lithium metaarsenite (LiAsO₂) (R-3m) / GW (G₀W₀@PBE) / theoretical band gap 1.68 eV
cubic SrTiO3 (Pm-3m) / PBEsol (remark: doubtful) / hole conductivity effective mass (directional harmonic mean) 1.115 m0
In₂AlN₃ (P3m1) / PBE / modulus of rigidity (Hill average) 63.19 GPa / modulus of elasticity (Hill average) 164.7 GPa / C11 235.8 GPa / C12 91.35 GPa / C13 78.10 GPa
Ca₂FeTaO₆ (P4/mmm) / PBE / volume 12.3 Å^3/atom
LiH (Fm-3m), +1.8% shear strain between [110] and [001] / PBEsol / E(ε) − E(0) 0.379 meV per atom / shear component of the stress tensor 0.880 GPa
MnGeO4 (Cmmm) / PBE / theoretical band gap 0.48 eV
Ga₂AlN₃ (Cm), -0.75% biaxial strain in the (001) plane / PBEsol / hole conductivity effective mass (directional harmonic mean) 0.572 m0 / E(ε) − E(0) 1.489 meV per atom / half-trace of the in-plane stress tensor (compression negative) -2.771 GPa
columbium carbide (NbC) (P6₃/mmc), at 10 GPa / r2SCAN / volume 11.5 Å^3/atom; vs observed: NbC (Fm-3m) at ambient pressure: volume 11.16 Å³/atom (diffraction)
SnMgO₂ (P2₁/m) / r²SCAN+D3(BJ) / ΔH_f -2.00 eV/atom
BiAl₃O₆ (R3) / PBE+D3(BJ) (remark: doubtful: it includes the strain energy of another functional's geometry) / ΔH_f -2.46 eV/atom
HfSnS₂Se₂, 2D slab, +1.5% uniaxial strain along a shortest lattice vector / MACE-MPA-0 (machine-learned potential) / E(ε) − E(0) 1.702 meV per atom / in-plane uniaxial stress (+ tensile, − compressive) 0.872 N/m
GaAlSb₂ (Cm), +0.8% biaxial strain in the (001) plane / LDA (remark: doubtful: the gap is so narrow that the bands may be inverted) / hole conductivity effective mass (directional harmonic mean) 0.108 m0